Simulation summary

Formula & Symmetry & Theory & B_0 [GPa] & measured \\
\hline
fcc palladium & - & optB86b-vdW & 184 & bulk modulus = 189 GPa (fcc) \\
rhombohedral bismuth ferrite & - & optB88-vdW, Reuss's bound, as under hydrostatic pressure & 105 & bulk modulus = 100 GPa (powder, synchrotron XRD in a diamond anvil cell at room temperature) \\
NiCr2O4 & Fd-3m & r2SCAN meta-GGA & 189 & NiCr2O4 (I41/amd): bulk modulus = 183 GPa (powder, 300 K, synchrotron XRD in helium-loaded diamond-anvil cell) \\
YbAgGe & P-62m & vdW-DF3-opt2 & 77 & - \\
Pb5Ge3O11 (lead germanate) & P3 & DFT (PBEsol) & 37 & bulk modulus = 39.51 GPa (trigonal, single crystal, 298 K, Hill average of single-crystal constants, adiabatic, ultrasonic pulse) \\
TbPO4 & I41/amd & r²SCAN+rVV10, under hydrostatic pressure & 157 & - \\
euclase (BeAlSiO4(OH)) & - & PBE0 & 157 & bulk modulus = 159 GPa (euclase, single crystal, isothermal, pressure derivative assumed 4, static compression) \\
bcc iron & Im-3m & DFT (PBEsol) & 227 & bulk modulus = 170 GPa (293 K) \\